Simulation summary

| formula | symmetry | case | method | remark | computed band gap [eV] | experiment |
|---|---|---|---|---|---|---|
| HfZrNbN3 | No. 44 | +2.25% (100) biaxial strain, out-of-plane dimension fixed | MS2 | - | 0.00 | - |
| BAl5N5P | No. 156 | ε_[0001] = +1.6%, uniaxial | HSE06@PBE | - | 2.16 | - |
| NiAs-type PtSb | P63/mmc | -1% biaxial strain in the (11-20) plane | revTPSS | - | 0.00 | unstrained PtSb (B8_1, P63/mmc): band gap = 0 eV (a metal, no gap) |
| ordered Ga0.5Al0.5Sb | No. 160 | - | HSE06@PBE | - | 0.62 | - |
| FeSi-type OsSi | P213 | -2% biaxial strain in the (111) plane | GW (G0W0@PBE) | - | 0.68 | unstrained OsSi (cubic, P213): band gap = 0.34 eV |
| NbMo7 | Im-3m | - | PBEsol | - | 0.00 | - |
| Si2N2O | No. 36 | -3% (001) biaxial strain, out-of-plane dimension fixed | HSE06@PBE | - | 6.98 | - |
| FePt | No. 166 | FM state | PBE | - | 0.00 | FePt (P4/mmm): band gap = 0 eV (metallic, no gap) |
| CdSn3O4 | No. 8 | - | GW (G0W0@PBE) | - | 1.19 | - |
| CuAu-ordered Ga0.5Al0.5As | - | +2% (001) biaxial strain, out-of-plane dimension fixed | PBE | - | 0.56 | - |
| Hf3Ti2Se6Te4 | No. 156 | - | SCAN | - | 0.00 | - |
| Ba2TiSnO6 | P4/mmm | - | LDA+U | - | 2.34 | - |
| Se | P3121 | -2.25% biaxial strain in the (0001) plane, other dimensions held | HSE06 | - | 0.97 | unstrained Se (P3121): band gap = 1.8 eV (0 K) |
| ordered SnSe1.25S0.75 | No. 8 | - | HSE06@PBE | - | 1.28 | - |
| CsBaBr3 | No. 62 | - | PBE | - | 4.53 | - |
| Ga2Al2PAs3 | No. 38 | - | HSE06 | - | 1.89 | - |
| WNbAl10 | No. 149 | - | vdW-DF | - | 0.00 | - |
| Y5Al2N7 | No. 166 | cell parameters taken from Sc5Al2N7 | PBE | - | 0.00 | - |
| Ba2HfZrO6 | No. 123 | - | PBEsol | - | 3.28 | - |
| Ba2LaAg5O6 | No. 12 | - | HSE06@PBE | - | 2.02 | - |
| SnGeSi2O8 | No. 71 | 12 GPa | PBEsol | - | 3.01 | - |
| NaBiS2 | No. 70 | - | HSE06@PBE | - | 1.17 | NaBiS2 (alloy, Fm-3m): band gap = 1.4 eV (nanostructure, optical absorption) |
| GaP | - | - | PBE0 | doubtful: the step to a band edge, which was taken from another method's bands, may not hold here | 3.02 | band gap = 2.26 eV (approximate) |
| Hf2VN3 | P-3m1 | - | LAK | - | 0.00 | - |